DFT results

Formula & Space group & Case & Functional & Atomic volume [A^3/atom] & experimental value \\
\hline
rock-salt tantalum(IV) carbide & - & - & DFT (LDA) & 10.7 & volume 11.04 Å³/atom (diffraction) \\
InAl2PAs2 & I-4m2 & - & DFT-PBEsol & 23.6 & - \\
ordered Al0.75In0.25P & P-43m & - & DFT-PBEsol & 21.6 & - \\
zinc-blende CdS & F-43m & - & DFT (r2SCAN) & 25.5 & volume 24.81 Å³/atom (diffraction) \\
rock-salt SnSe & Fm-3m & - & DFT-PBEsol & 26.2 & volume 27.27 Å³/atom (diffraction) \\
rock-salt hafnium(III) nitride & - & under biaxial strain of +1% in the (001) plane & DFT-PBEsol & 11.6 & unstrained HfN (Fm-3m): volume 11.53 Å³/atom (diffraction) \\
LuBi2O4I & P4/mmm & - & PET-OMat-S+D3(BJ) (machine-learned potential) & 17.8 & volume 17.89 Å³/atom (diffraction) \\
CrB-type calcium monosilicide & Cmcm & - & PET-OMAD-S (machine-learned potential) & 23.0 & volume 24.22 Å³/atom (diffraction) \\
ordered InP0.75As0.25 & P-4m2 & - & DFT-PBEsol & 26.1 & - \\
BaMg2Sb2 & P-3m1 & - & PET-MAD-S 1.6 (machine-learned potential) & 32.5 & volume 31.92 Å³/atom (diffraction) \\
BAlN2 & P3m1 & - & PET-MAD-S 1.6 (machine-learned potential) & 8.2 & - \\
AlAg & P4/nmm & - & DFT-PBEsol & 16.2 & AlAg (R-3m): volume 17.18 Å³/atom (diffraction) \\
cubic cadmium(II) selenide & F-43m & -1.6% axial strain in the [001] direction & DFT-PBEsol & 28.1 & unstrained CdSe (P63mc): volume 28.05 Å³/atom (diffraction) \\
WC-type tungsten mononitride & - & - & RPBE+SOC & 10.5 & volume 10.23 Å³/atom (diffraction) \\
TiSiC2 & R3m & - & DFT-PBEsol & 11.6 & - \\
In2AlN3 & P-3m1 & +2.4% axial strain in the [0001] direction & DFT-PBE & 11.7 & - \\
ScAuGa & P6_3mc & - & DFT (r2SCAN) & 18.3 & - \\
ordered Ta0.75Nb0.25C & I4/mmm & - & DFT-PBEsol & 11.0 & - \\
L12 LaPd3 & - & - & LDA+SOC & 17.4 & volume 18.98 Å³/atom (diffraction) \\
ZnAl & Fd-3m & - & DFT (r2SCAN) & 15.8 & - \\
beta-carborundum & - & - & RPBE & 10.6 & volume 10.35 Å³/atom (diffraction) \\
AgRu3 & I4/mmm & - & DFT-PBE & 14.7 & - \\
wurtzite InN & P63mc & +1.2% biaxial strain in the (0001) plane & GFN1-xTB (tight binding) & 17.7 & unstrained InN (P63mc): volume 15.39 Å³/atom (diffraction) \\
rock-salt calcium monoselenide & Fm-3m & - & vdW-DF-C09 & 25.3 & - \\